The (001) surface plane of Ge2Si3 (space group C2/m) (H-capped slab of thickness 10.6 Å) was studied in PBE0@PBE, where its ionization potential equals 5.60 eV. The (11-20) surface plane of MgSiN2 (space group P3m1) (4.7-Å-thick slab) was studied in r2SCAN, where its ionization potential equals 5.32 eV. A sheet of InGaS2 (space group P3m1) (3 layers) was studied in LDA (remark: doubtful), where its ionization potential equals 5.81 eV. The (100) surface plane of TeO3 (space group Pnma) (13.2-Å-thick slab) was studied in PBE, where its ionization potential equals 8.92 eV. Within PBEsol, the (010) surface plane of HfZrO4 (space group Pc) (5.0-Å-thick slab) is found to have an ionization potential of 7.24 eV. Within r2SCAN, the (110) surface plane of Pb3SSeTe (space group I4mm) (9.3-Å-thick slab) is found to have an ionization potential of 4.46 eV. Within HSE03, the (110) surface plane of c-BAs (8.5-Å-thick slab) is found to have an ionization potential of 5.57 eV. The (110) surface of CaMgGe (space group F-43m) (9.6 Å film) was studied in HSE06@PBE, where its ionization potential equals 3.80 eV. In experiments on GeSe (orthorhombic layered, Pnma), the ionisation energy is 5.48 eV (XPS). Within PBEsol, an atomically thin sheet of alpha-GeSe (space group Pnma) (3 monolayers) is found to have an ionization potential of 4.58 eV. Within optB88-vdW, the (110) surface plane of monoclinic YNbO4 (9.6-Å-thick slab) is found to have an ionization potential of 5.54 eV. Within PBE, the (11-20) surface plane of ScAlN2 (space group P3m1) (10.0-Å-thick slab) is found to have an ionization potential of 4.25 eV. Experimentally, TiO2 (P42/mnm) has an ionisation energy of 7.36 eV (single crystal, (001) face, photoelectron spectroscopy). Within PBEsol, the (100) surface plane of rutile (TiO2) (4.6-Å-thick slab) is found to have an ionization potential of 8.01 eV. The (100) surface of BaH2 (space group Pnma) (6.6 Å film) was studied in vdW-DF-cx, where its ionization potential equals 4.41 eV. Within RPBE, a (110) thin film of ZnSe (slab thickness of about 8 Å) is found to have an ionization potential of 5.54 eV. As measured, the (110) surface of InP (F-43m) has an ionisation energy of 5.85 eV ((110) face, photoemission). Within PBEsol, the (110) surface plane of InP (16.9-Å-thick slab) is found to have an ionization potential of 5.18 eV. Within r2SCAN, the (10-10) surface plane of wurtzite SiC (H-capped slab of thickness 13.3 Å) is found to have an ionization potential of 5.14 eV. An atomically thin sheet of CdCl2 (space group R-3m) (3 monolayers) was studied in rev-vdW-DF2, where its ionization potential equals 8.10 eV. The (100) surface plane of MgSiO3 (space group C2/m) (18.5-Å-thick slab) was studied in PBEsol, where its ionization potential equals 7.75 eV. The (010) surface plane of Ag3SnP7 (space group P21/m) (11.0-Å-thick slab) was studied in LDA, where its ionization potential equals 5.27 eV. The (11-20) surface of Sr2H3I (space group P-3m1) (10.6 Å film) was studied in r2SCAN, where its ionization potential equals 3.79 eV. The (110) surface plane of Pb2TeS (space group P4/mmm) (6.3-Å-thick slab) was studied in PBE, where its ionization potential equals 4.49 eV. Within HSE06@PBE, the (100) surface plane of Te8S (space group C2) (3.7-Å-thick slab) is found to have an ionization potential of 5.32 eV. The (100) surface plane of Zn5SeTe4 (space group I-4) (18.9-Å-thick slab) was studied in PBEsol, where its ionization potential equals 5.26 eV. Within PBE, the (11-20) surface of ZnGeN2 (space group R3m) (6.4 Å film) is found to have an ionization potential of 5.61 eV. Within r²SCAN+rVV10, an atomically thin sheet of BiSbTe3 (space group R3m) (2 monolayers) (remark: doubtful) is found to have an ionization potential of 4.97 eV. Within WC, the (11-20) surface plane of TiSiC2 (space group R3m) (9.6-Å-thick slab) is found to have an ionization potential of 4.25 eV. As measured, In2O3 (Ia-3) has an ionisation energy of 8.15 eV. Within PBE+D3, the (0001) surface plane of rhombohedral In2O3 (9.8-Å-thick slab) is found to have an ionization potential of 6.42 eV. Within PBE, the (11-20) surface plane of Ba2PCl (space group R-3m) (4.6-Å-thick slab) is found to have an ionization potential of 2.47 eV. The (11-20) surface of BaZrS3 (space group P3m1) (6.7 Å film) was studied in HSE06@PBE, where its ionization potential equals 6.01 eV. Within r²SCAN+D4, the (010) surface plane of Li3Al2GaO6 (space group C2/m) (4.3-Å-thick slab) is found to have an ionization potential of 5.64 eV. Within HSE06, an atomically thin sheet of GeSe2 is found to have an ionization potential of 5.62 eV. A sheet of 1T-HfS2 (space group P-3m1) (2 layers) was studied in optB86b-vdW, where its ionization potential equals 6.45 eV.